{"compound": "La2ScAlO6", "space_group": "C2/m", "system": "+1.5% biaxial strain in the (100) plane", "method": "PBEsol", "V/N [A^3/atom]": 12.2}
{"compound": "CaZrAs2Si2", "space_group": "Imm2", "method": "PBE", "V/N [A^3/atom]": 20.8}
{"compound": "cubic La2TiVO6", "space_group": "Fm-3m", "method": "LDA", "V/N [A^3/atom]": 11.3}
{"compound": "rhombohedral Li2TaNbO6", "space_group": "R3", "system": "at 3 GPa", "method": "PBEsol", "V/N [A^3/atom]": 10.7}
{"compound": "cotunnite (PbCl2)", "system": "uniaxial [100] strain of +0.8%", "experiment": "unstrained PbCl2 (Pnma): volume = 25.91 Å³/atom (diffraction)", "method": "PBEsol", "V/N [A^3/atom]": 25.7}
{"compound": "monoclinic InCu7O4", "space_group": "C2/m", "method": "r2SCAN", "V/N [A^3/atom]": 14.1}
{"compound": "cubic HfO2", "space_group": "Fm-3m", "experiment": "volume = 11.15 Å³/atom (diffraction)", "method": "r2SCAN", "V/N [A^3/atom]": 10.6}
{"compound": "monoclinic Fe2Co3PtNi6", "space_group": "Pm", "system": "(010) in-plane biaxial strain of +1%", "method": "EAM (force field)", "V/N [A^3/atom]": 11.3}